DFT results

Within SevenNet-0 (machine-learned potential), IrRhPt6 (P-6m2) (-3.6% biaxial strain in the (0001) plane) is found to have a volume of 14.8 Å^3/atom.
Within PBE+U, Cd4CrAlO7 (P63/mmc) is found to have a max. atomic spin moment ms of 3.090 μB.
NbNiCo2 (P4/mmm) (on the lattice of NbRhCo2) was studied in LDA (VWN), where its magnetization M equals 0.18 μ_B/atom.
Tl2SbBr (P-6m2) was studied in DFT (LDA), where its volume equals 38.0 Å^3/atom.
As measured, VMoO5 (P4/n) has a volume of 13.30 Å³/atom (diffraction). Within DFT (PBE), vanadyl molybdate (VMoO5) (I4mm) is found to have a volume of 16.7 Å^3/atom.
Within DFT (r2SCAN), GeSc2Se2Te2 (I-4m2) (+2% biaxial strain in the (001) plane, other dimensions held) is found to have a mh* (harmonic average over directions) of 0.267 mₑ, a total energy per atom referenced to zero strain of 8.911 meV per atom and a half-trace of the in-plane stress tensor (compression negative) of 2.651 GPa.
NbWSe4 (P-6m2) (-3% uniaxial strain along [1-100]) was studied in rVV10, where its volume equals 21.8 Å^3/atom.
Within HSE06@PBE, SrAl2Se4 (Cccm) (on the lattice of SrGa2Se4) is found to have a calculated lowest direct bandgap of 3.941 eV.